Simulation summary

## 3R-MoS2, two-dimensional crystal, 4-layer
DFT-LDA results
calculated bandgap: 0.85 eV

## gamma-ClCu, (1 1 0) surface, film 5.6 angstroms in thickness
HSE06 hybrid DFT results
calculated bandgap: 3.02 eV
experiment: bulk ClCu (F-43m): band gap = 3.4 eV

## rhombohedral ordered In0.5Ga1.5O3 [R3]
GW (G0W0 from PBE) results
calculated bandgap: 3.70 eV
experiment: In0.5Ga1.5O3 (alloy, monoclinic beta-Ga2O3 type (dominant), C2/m): band gap = 4.55 eV (film)

## hexagonal MoSSe [P6_3mc]
HSE06@PBE results
calculated bandgap: 1.12 eV
experiment: MoSSe (P3m1): optical gap = 1.68 eV (film, 1 layer, photoluminescence)

## 1T-HfS2 [P-3m1], sheet, 1 layer
optB88-vdW results
calculated bandgap: 1.39 eV
experiment: bulk HfS2 (1T octahedral layered, P-3m1): band gap = 1.96 eV

## rhombohedral FeNi [R-3m], (10-10) surface, film 5.8 angstroms in thickness
GGA-PBE results
calculated bandgap: 0.00 eV

## rhombohedral ordered Ga0.8Al0.2P [R3m], (11-20) surface, film 7.6 angstroms in thickness
GGA-PBEsol results
calculated bandgap: 1.11 eV

## monoclinic ordered SrHf0.5Zr0.5S2O [C2/m]
r2SCAN+rVV10 results
calculated bandgap: 1.21 eV

## monoclinic Br2I2InLi [P2/m], two-dimensional crystal, 2-layer
HSE06@PBE results
remark: doubtful: the step to a band edge, which was taken from another method's bands, may not hold here
calculated bandgap: 2.31 eV

## Bi2O2Se [Fmmm]
GW (G0W0 from PBE) results
calculated bandgap: 0.97 eV

## Cd4Zn4S6TeSe [Fmm2]
HSE06@PBE results
calculated bandgap: 1.61 eV

## monoclinic CIY [C2/m], two-dimensional crystal, 2-layer
r2SCAN+D3(BJ) results
calculated bandgap: 0.00 eV
experiment: bulk CIY (C2/m): band gap = 0 eV (a metal, no gap)

## orthorhombic CoSiV [Pnma], (1 0 0) surface, film 5.9 angstroms in thickness
MS2 results
calculated bandgap: 0.00 eV

## wurtzite BeO
GLLB-SC results
calculated bandgap: 11.29 eV
experiment: band gap = 10.59 eV (ground-state structure, not zinc-blende; at Γ)

## rhombohedral ordered InP0.6Sb0.4 [R3m], (11-20) surface, film 8.7 angstroms in thickness
r2SCAN meta-GGA results
calculated bandgap: 1.30 eV

## NbO [Pm-3m], (110) surface, 6.9 Å film
r2SCAN meta-GGA results
calculated bandgap: 0.00 eV
experiment: bulk NbO (NaCl type, Pm-3m): band gap = 0 eV (a metal, no gap)